BLYP gives ZnTe (zinc telluride) [F$\bar{4}$3m] a lattice constant a of 6.315 Å. Measurements on ZnTe (F-43m) find a = 6.103 Å (cubic). r2SCAN predicts that MoBr3 [Pmmn] has a lattice constant a of 6.191 Å, a lattice constant b of 11.838 Å and a lattice constant c of 6.842 Å. Experimentally, it has a = 6.06, b = 11.423, c = 6.595 Å (diffraction, on the paper's own axes). DD-RSH-CAM with spin-orbit coupling gives cubic perovskite barium stannate (on the r2SCAN structure) a computed least direct gap of 4.02 eV. In experiments on it, the smallest direct gap is 3.1 eV (cubic perovskite, single crystal, optical transmission). SCAN predicts that Heusler GeMnRh$_{2}$ [Fm$\bar{3}$m] has an energy of formation of -0.62 eV per atom. HSE06 gives α-antimony telluride (on the r2SCAN+rVV10 structure) a computed least direct gap of 0.43 eV. r2SCAN+D3 gives LaTe$_{3}$ (lanthanum tritelluride) [Cmcm] a longitudinal speed of sound of 3.30 km/s, a transverse speed of sound of 1.88 km/s and a Debye temperature of 186 K. As measured, it has a Debye temperature of 180.4 K (single crystal, calorimetric, relaxation calorimetry). HSEsol gives FeLa$_{4}$Sb$_{2}$Se$_{10}$ [Pbcm] a computed least direct gap of 1.66 eV. revPBE gives CsBi$_{4}$Te$_{6}$ (cesium bismuth telluride) [C2/m] (remark: it relaxed far from the starting structure) an energy of formation of -0.38 eV per atom. vdW-DF3-opt2 predicts that gamma titanium aluminide has a volume of 15.9 Å³ per atom. vdW-DF-cx predicts that chromium aluminum carbide MAX phase has a lattice constant a of 2.823 Å and a lattice constant c of 12.632 Å. Measurements on it find a = 2.86, c = 12.82 Å (H phase). HSE06+D3 predicts that 3R-copper gallium oxide has a lattice constant a of 2.947 Å and a lattice constant c of 17.070 Å. Experiment gives it a = 2.97, c = 17.17 Å (3-layer polytype, powder). r2SCANh predicts that FePS3 [C2/m] has an energy of formation of -0.51 eV per atom. optB86b-vdW predicts that Tl3PS4 [Pnma] has a lattice constant a of 8.790 Å, a lattice constant b of 10.784 Å and a lattice constant c of 9.025 Å. In the lab, it shows a = 8.733, b = 10.849, c = 8.959 Å (diffraction, on the paper's own axes). HSE06 gives CsCu2I3 [Cmcm] a computed band gap of 3.47 eV. HSE06 predicts that CrBr3 [R-3] has a computed band gap of 3.15 eV. Experimentally, it has an optical gap of 1.48 eV (1.6 K, photoluminescence). PBE+D3 gives α-Bi$_{2}$O$_{5}$Se an electronic permittivity of 5.21. SCAN predicts that ThSi [Pnma] has a lattice constant a of 7.967 Å, a lattice constant b of 4.105 Å and a lattice constant c of 5.894 Å. Experiment gives it a = 7.88, b = 4.15, c = 5.89 Å (diffraction, on the paper's own axes). LAK predicts that PtTe [R$\bar{3}$m] has a longitudinal speed of sound of 2.56 km/s, a transverse speed of sound of 1.34 km/s and a Debye temperature of 143 K. HSE06 gives rock-salt CaS [Fm-3m] a computed band gap of 3.42 eV. When it is measured, the band gap is 4.4 eV. r2SCAN+D4 predicts that D019 YAl3 [P63/mmc] has a volume of 19.4 Å³ per atom. LDA predicts that BiCuOSe [P4/nmm] has an elastic constant C33 of 110 GPa, an elastic constant C44 of 35.2 GPa and an elastic constant C66 of 48.1 GPa. PBE+D3 predicts that Nb3Au [Pm-3n] has a net moment of 0.00 μB per atom. PBE0 predicts that CsMnBr$_{3}$ (cesium manganese bromide) [P6$_{3}$/mmc] has an elastic constant C33 of 36.5 GPa, an elastic constant C44 of 1.0 GPa and an elastic constant C66 of 7.0 GPa. Experiment gives CsMnBr3 (P63/mmc) a C33 of 39.3 GPa (single crystal, 298 K, ultrasonic phase comparison) and a C44 of 2.9 GPa (single crystal, 298 K, ultrasonic phase comparison). revPBE+D3 predicts that orthorhombic copper germanate [Pmma] has a computed band gap of 0.81 eV. As measured, it has an optical gap of 3.5 eV (roughly, at an unstated temperature, from the absorption edge). vdW-DF-cx gives MgNi3C [Pm-3m] a volume of 10.8 Å³ per atom. r2SCAN+U predicts that EuMnO3 [Pnma] has a lattice constant a of 5.463 Å, a lattice constant b of 7.689 Å and a lattice constant c of 5.417 Å. Experiment gives it a = 5.866, b = 7.448, c = 5.34 Å (diffraction, on the paper's own axes). AM05 predicts that wurtzite beryllium oxide has an isotropic shear modulus of 154 GPa, an isotropic Young's modulus of 372 GPa, an isotropic Poisson's ratio of 0.209, an elastic constant C11 of 431 GPa, an elastic constant C12 of 120 GPa and an elastic constant C13 of 86.9 GPa. In the lab, it shows a shear modulus of 162 GPa (bromellite, isotropic average), a Young's modulus of 310 GPa (ceramic, 98% BeO), a Poisson's ratio of 0.26 (hexagonal, ceramic, 99.5% pure), a C11 of 470 GPa (bromellite), a C12 of 126.5 GPa (wurtzite, single crystal, 298 K, adiabatic) and a C13 of 88.48 GPa (single crystal, 300 K). PBE gives L12 scandium trialuminide an isotropic shear modulus of 69.9 GPa, an isotropic Young's modulus of 165 GPa, an isotropic Poisson's ratio of 0.183, an elastic constant C11 of 180 GPa, an elastic constant C12 of 40.5 GPa and an elastic constant C13 of 40.5 GPa. In the lab, it shows a shear modulus of 68 GPa, a Young's modulus of 166 GPa (295 K) and a Poisson's ratio of 0.22 (L1_2, 298 K). PBE+D3 predicts that LaCuOSe [P4/nmm] has a lattice constant a of 4.034 Å and a lattice constant c of 8.646 Å. As measured, it has a = 4.067, c = 8.797 Å (diffraction). PBE+U predicts that α-vanadium pentoxide has a computed least direct gap of 2.62 eV. When V2O5 (Pmmn) is measured, the smallest direct gap is 2.3 eV (powder, diffuse reflectance). r2SCANh predicts that Bi$_{12}$SiO$_{20}$ (bismuth silicon oxide) [I23] has a computed least direct gap of 3.94 eV. LDA predicts that BN (boron nitride) [F$\bar{4}$3m] has an electronic permittivity of 4.57. Experiment gives it an electronic permittivity of 4.5 (cubic, 300 K).